First-principles data

PBE predicts that monoclinic Cr3Te4 has a magnetization M of 1.42 μB/atom. When Cr3Te4 (C2/m) is measured, the saturation moment per atom is 0.986 μB (monoclinic).

r2SCAN gives a slab cut parallel to the (11-20) plane of Ce2NAs (thickness t ≈ 8 Å (ordered-cell indices), La substitution at the outermost Ce sites) a magnetization M of 0.23 μB/atom.

LDA gives ordered MnSi0.5Ge0.5 [P21] a magnetization M of 0.45 μB/atom. Experimentally, MnSi0.5Ge0.5 (alloy, B20 cubic chiral, P213) has a saturation moment per atom of 0.5 μB (high-field magnetization).

PBEsol predicts that a slab cut parallel to the (111) plane of Ni3Pt (~8 Å thick) has a magnetization M of 0.65 μB/atom.

LDA predicts that orthorhombic manganese phosphide (001) (5.8 Å thick film) has a magnetization M of 0.95 μB/atom.

MS2 predicts that RuNa2O3 [C2/m] has a magnetization M of 0.33 μB/atom.

HSE06 gives a sheet of molysite (FeCl3) [R-3] (1 layer) (remark: not the ground state) a magnetization M of 1.25 μB/atom.

PBE+U gives SbCrO3 [R32] a magnetization M of 0.60 μB/atom.

vdW-DF-cx predicts that the (11-20) surface of NiPt [P-6m2] (9.4 Å film) has a magnetization M of 0.50 μB/atom.

PBEsol gives alpha-VSr2O4 (001) [I4/mmm] (6.4 Å thick film) a magnetization M of 0.11 μB/atom.

SCAN predicts that BiSbScFeO6 [R3] has a magnetization M of 0.50 μB/atom.

r2SCAN gives Co2CaAs2 (101) [I4/mmm] (7.5 Å thick film) a magnetization M of 0.37 μB/atom.

PBE+D3(BJ) predicts that an atomically thin sheet of VHfS4 [P2/m] (4L) has a magnetization M of 0.17 μB/atom.

HSE06 gives Cr2SbTe [P-6m2] a magnetization M of 1.74 μB/atom.

LDA+U predicts that beta-manganese pyrovanadate [C2/m] (remark: not the ground state) has a magnetization M of 0.91 μB/atom.

PBEsol predicts that a sheet of CrNbSe4 has a magnetization M of 0.39 μB/atom.

LDA predicts that the (001) facet of chromium monosilicide (CrSi) [P213] (9.2 Å thick film) has a magnetization M of 0.15 μB/atom.

PBE predicts that the (0001) surface of C40 VSi2 [P6422] (6.4 Å film) has a magnetization M of 0.33 μB/atom.

r2SCAN gives a slab cut parallel to the (101) plane of FeNi (≈10-Å-thick layer, film plane {111} in the underlying cubic frame) a magnetization M of 1.81 μB/atom.

HSE06 predicts that NbNiO4 [P2/c] has a magnetization M of 0.17 μB/atom.

r2SCAN gives IrCoHfSi2 [Cmme] a magnetization M of 0.09 μB/atom.

PBEsol predicts that NiPtCoFe3 [Amm2] has a magnetization M of 1.77 μB/atom.

PBEsol predicts that CuCo (001) [P2/m] (22.3 Å thick film) has a magnetization M of 0.83 μB/atom.

LDA predicts that sodium chromium disulfide (NaCrS2) [P-3m1] has a magnetization M of 0.75 μB/atom.

r2SCAN gives Cu2Co [C2/m] a magnetization M of 0.60 μB/atom.

LDA gives Au4Cr [I4/m] a magnetization M of 0.73 μB/atom.

PBEsol gives NiCo2V [R-3m] a magnetization M of 0.16 μB/atom.

BLYP gives NiPtMnFe3 (110) [P4mm] (5.4 Å thick film) a magnetization M of 2.19 μB/atom.

LDA gives CuNi2 (11-20) [P-3m1] (3.8 Å thick film) a magnetization M of 0.41 μB/atom.

PBEsol gives Ir2Co (001) [C2/c] (4.3 Å thick film) (remark: doubtful) a magnetization M of 0.54 μB/atom.

LDA+U predicts that an atomically thin sheet of NiClBr [R3m] (number of layers: 1) has a magnetization M of 0.67 μB/atom.

LDA gives PdMnTe2 (10-10) [P-3m1] (7.1 Å thick film) a magnetization M of 0.93 μB/atom.